Calculated properties

Ca3Au3SbPAs (P-6) was studied in MACE-MPA-0 (machine-learned potential), where its lowest q = 0 optical phonon frequency ν_opt (minus sign if imaginary) equals -40.86 cm^-1.
Within PBEsol, PtAg2Cu3 (Cm) (+3% shear strain between [001] and [010]) is found to have a density of states within about 0.2 eV of the Fermi energy of 0.316 states/eV per atom, a strain energy of 2.475 meV atom⁻¹ and a shear stress τ of 1.893 GPa.
HfZrO4 (P-4m2) (+1.5% biaxial strain in the (001) plane) was studied in GW (G0W0@LDA), where its theoretical smallest valence-to-conduction band gap at the same k-point equals 5.879 eV.
TiPtNi2Si4 (Pm) (+1.6% biaxial strain in the (001) plane) was studied in PBE, where its V/N equals 14 A^3/atom.
Within PBEsol, Mg2SiO4 (Fd-3m) (-1.6% uniaxial strain along [110]) (remark: without LO-TO splitting) is found to have a highest optical phonon frequency at Γ of 821 cm^-1. In experiments on unstrained Mg2SiO4 (spinel, Fd-3m), the highest zone-centre phonon is 837 cm⁻¹ (powder, micro-Raman).
zinc-blende GaN (F-43m) was studied in PET-MAD-S 1.6 (machine-learned potential), where its Voigt–Reuss–Hill shear modulus equals 110.2 GPa, its Hill Young's modulus EH equals 276.9 GPa, its second-order elastic constant C11 equals 273.8 GPa, its second-order elastic constant C12 equals 147.2 GPa, its second-order elastic constant C44 equals 159.8 GPa and its νH equals 0.256. Experiment gives GaN (F-43m) a C11 of 285 GPa (4.7 K, picosecond acoustics). Experiment gives GaN (F-43m) a Young's modulus of 293 GPa (film, Berkovich nanoindentation), a C12 of 149 GPa (film, 515 nm, 295 K, surface Brillouin scattering) and a C44 of 157.7 GPa (film, 515 nm, 295 K, surface Brillouin scattering). Experiment gives GaN (P63mc) a shear modulus of 118 GPa and a Poisson's ratio of 0.255 (isotropic average of measured elastic constants).
Within r²SCAN, ordered Mg0.25Cd0.25Zn0.5Te (Cm) is found to have a V/N of 31 A^3/atom.
Within PBE, LaNi9Ge4 (I4/mcm) is found to have a V/N of 13 A^3/atom.
Within PBEsol, Na3SbAs2I2 (Fmm2) is found to have a V/N of 30 A^3/atom.
YInAl2N4 (P4/mmm) (on the lattice of ScInAl2N4) was studied in r²SCAN, where its theoretical bandgap equals 1.2 eV.
Within SevenNet-0 (machine-learned potential), HgZn3S2Se2 (P3m1) (remark: without LO-TO splitting) is found to have a highest optical phonon frequency at Γ of 292 cm^-1.
Within HSE06, Ba3Ti2SnO9 (Cmm2) (+2.4% uniaxial strain along [010]) is found to have a theoretical bandgap of 3.9 eV.
Zr5AuSn3 (P63/mcm) was studied in r2SCAN+rVV10 (remark: doubtful: it includes the strain energy of another functional's geometry), where its E_form equals -0.7 eV atom⁻¹.
Within SCAN, ZrWC2 (Pmm2) is found to have a theoretical bandgap of 0.0 eV.
ordered Sr0.5Ca0.5CuO2 (P4/mmm) (+1% biaxial strain in the (001) plane, other dimensions held) was studied in PW91, where its density of states within about 0.2 eV of the Fermi energy equals 0.184 states/eV per atom.
hexagonal Laves phase CaMg2 was studied in PET-OMat-S (machine-learned potential), where its second-order elastic constant C44 equals 11.49 GPa, its νH equals 0.299, its polycrystalline longitudinal elastic wave velocity vl equals 5.236 km/s, its transverse elastic wave velocity in the polycrystal equals 2.805 km/s and its Debye temperature from elastic constants equals 306.4 K. When it is measured, the C44 is 19.3 GPa (single crystal, single-crystal measurement), the Poisson's ratio is 0.22 (single crystal, from measured single-crystal elastic constants) and the Debye temperature is 426 K (from elastic constants).
Within PBEsol, Ca3Ti2SnO9 (P4/mmm) is found to have a density of 4.447 g/cc, an avg. NN distance rNN of 2.085 angstrom, a unit-cell parameter a of 3.910 angstrom, a lattice constant c of 11.69 angstrom and a ⟨d⟩ from the Ca site to its 12 NNs of 2.763 angstrom.
Nb2C (niobium hemicarbide) (P-3m1) was studied in PET-OMAD-S (machine-learned potential), where its V/N equals 14 A^3/atom.
Within PBE, a two-dimensional (2D) nanosheet of ordered Hf0.5Zr0.5Se3 (+2% biaxial strain in its plane) is found to have a theoretical smallest valence-to-conduction band gap at the same k-point of 0.734 eV.
AgIn2 (I4/mcm) was studied in rev-vdW-DF2, where its density of states within about 0.2 eV of the Fermi energy equals 0.368 states/eV per atom and its structural energy difference relative to the I4/mmm form equals 55.09 meV atom⁻¹.
AlBP2 (P3m1) was studied in HSEsol, where its theoretical bandgap equals 0.0 eV.
Within vdW-DF-C09, ReO3-type tungstic oxide (-2% uniaxial strain along [110]) (remark: doubtful) is found to have an average electron effective mass of 0.22 m0. Measurements on unstrained WO3 (P21/c) find an electron mass of 0.9 m_e (298 K, approximate value).
Within PBEsol, a two-dimensional (2D) nanosheet of HgGeCl6 is found to have an EA of 4.9 eV.
Mo3VSe8 (Pmm2) was studied in PBE+D3(BJ), where its density of states within about 0.4 eV of the Fermi energy equals 0.284 states/eV per atom.
Within PBE0@PBE, BaPbZr2O6 (Pmm2) (+1.6% uniaxial strain along [001], other dimensions held) is found to have a theoretical smallest valence-to-conduction band gap at the same k-point of 5.684 eV.
Within PBEsol, Ga2AlN3 (P-3m1) (at 8 GPa) is found to have an average electron effective mass of 0.28 m0.
Within PBEsol, B2 AlCo is found to have a V/N of 11 A^3/atom.
Within LDA (VWN), Li8HfO6 (R-3) (+1.6% biaxial strain in the (0001) plane) is found to have a theoretical smallest valence-to-conduction band gap at the same k-point of 5.422 eV.
Within PBE+D3(BJ), beta-gallium monoselenide (P63/mmc) (remark: without LO-TO splitting) is found to have a highest optical phonon frequency at Γ of 304 cm^-1. When it is measured, the highest zone-centre phonon is 306.4 cm⁻¹ (hexagonal layered (beta), single crystal, Raman scattering).
NaAgNi2O3 (P212121) was studied in r²SCAN, where its net magnetization equals 0.0 μ_B/atom.
ordered FeS0.25Te0.75 (Amm2) was studied in PET-OMat-S (machine-learned potential) (remark: doubtful: it includes the strain energy of another functional's geometry), where its E_form equals -0.1 eV atom⁻¹.
Within GW (G0W0@PBE), cubic gallium monoarsenide (-2.4% biaxial strain in the (001) plane) is found to have a theoretical bandgap of 0.7 eV. Measurements on unstrained GaAs (F-43m) find a band gap of 1.4 eV (300 K).